PBEsol+D3 gives InGa4PAs4 [R3m] (remark: doubtful: the gap is so narrow that the bands may be crossed or inverted) a computed VBM–CBM gap of 0.12 eV.

GW (G0W0@HSE06) gives ScGa2Al2N5 [R3m] (-1% biaxial strain in the (0001) plane) a computed VBM–CBM gap of 4.12 eV.

evGW0@PBEsol predicts that AlHI [Immm] has a computed VBM–CBM gap of 1.11 eV.

r2SCAN predicts that GaBN₂ [P-4m2, #115] has a computed VBM–CBM gap of 3.61 eV.

PBEsol predicts that RhAu [I4₁/amd, #141] (on the lattice of RhPt) has a computed VBM–CBM gap of 0.00 eV.

HISS+SOC predicts that SnGe7 [P3m1] (remark: doubtful: so small a gap may close between the k-points) has a computed VBM–CBM gap of 0.07 eV. Experimentally, SnGe7 (alloy, Fd-3m) has a band gap of 0.46 eV (film, 295 K, photoluminescence peak).

r2SCAN predicts that FrRb₂TaO₄ [I-42m, #121] (on the lattice of FrK2TaO4) has a computed VBM–CBM gap of 4.22 eV.

HSE06 predicts that YbNi4Cd [F-43m] (-3% biaxial strain in the (111) plane) has a computed VBM–CBM gap of 0.00 eV.

HSE06 gives ordered HgS₀.₅Se₀.₂₅Te₀.₂₅ [C2/m, #12] a computed VBM–CBM gap of 0.00 eV.

HSE06 gives LaRhGa3 [I4mm] a computed VBM–CBM gap of 0.00 eV.

r2SCAN0 gives ordered Si₀.₁Ge₀.₉ [I-4m2, #119] (-0.8% uniaxial strain along [110]) a computed VBM–CBM gap of 1.68 eV.

r2SCAN predicts that SrH2SnO2BrCl [Cm] has a computed VBM–CBM gap of 3.12 eV.

DD-RSH-CAM gives Ba2SrSb2 [P-3m1] a computed VBM–CBM gap of 0.88 eV.

HSE06 gives Ba2MgF6 [I4/mmm] a computed VBM–CBM gap of 9.00 eV.

MN12-SX predicts that ordered GaTe₀.₅S₀.₅ [R3m, #160] (at 4 GPa) has a computed VBM–CBM gap of 1.27 eV.

r2SCAN gives zinc-blende BeSe [F-43m] (+0.8% biaxial strain in the (110) plane) a computed VBM–CBM gap of 3.09 eV. Measurements on unstrained BeSe (F-43m) find a band gap of 4.0 eV.

TM predicts that B1 tantalum(IV) carbide has a computed VBM–CBM gap of 0.00 eV.

HSE06 gives L12 Al₃Y a computed VBM–CBM gap of 0.00 eV.

LDA predicts that Cs2LiScCl6 [Fm-3m] has a computed VBM–CBM gap of 3.73 eV.

r2SCAN gives ordered Ga₀.₅Al₀.₅P₀.₃₇₅As₀.₆₂₅ [Cm, #8] a computed VBM–CBM gap of 1.68 eV.

HSE06 gives VTiSiC3 [P3m1] (at 1.5 GPa) a computed VBM–CBM gap of 0.00 eV.

r2SCANh gives Sr₂CuO₂Cl [R-3m, #166] a computed VBM–CBM gap of 3.84 eV.

GW (G0W0@PBE) gives RbMgAuTe2 [Cmme] a computed VBM–CBM gap of 2.94 eV.

HSE06 gives TiFeCoGa [F-43m] a computed VBM–CBM gap of 1.04 eV.

SCAN0 predicts that Y₂VAsO₈ [I-4m2, #119] has a computed VBM–CBM gap of 6.05 eV.

r2SCAN+D3(BJ) gives LiNbO3-type MgTiO3 [R3c] (+2% biaxial strain in the (10-10) plane) a computed VBM–CBM gap of 3.85 eV. When unstrained MgTiO3 (R-3) is measured, the band gap is 3.7 eV (298 K).

AM05 predicts that tetragonal SrCuO₂ has a computed VBM–CBM gap of 0.00 eV. In experiments on SrCuO2 (phase not stated), the optical gap is 1.8 eV (charge-transfer gap).

optB88-vdW predicts that WPt₅ [P-62m, #189] (+3% uniaxial strain along [1-100], other dimensions held) has a computed VBM–CBM gap of 0.00 eV.

LDA (VWN) predicts that BaTiAs₂ [P6₃/mmc, #194] (+3.6% biaxial strain in the (0001) plane, other dimensions held) has a computed VBM–CBM gap of 0.00 eV.

DD-r2SCANH gives Ga₂AlBN₄ [P-42m, #111] (+1.5% biaxial strain in the (001) plane) a computed VBM–CBM gap of 4.66 eV.

MN15-L gives KAuH3 [I4/mmm] a computed VBM–CBM gap of 2.41 eV.

r2SCAN gives KTlGe [P-6m2, #187] a computed VBM–CBM gap of 0.00 eV.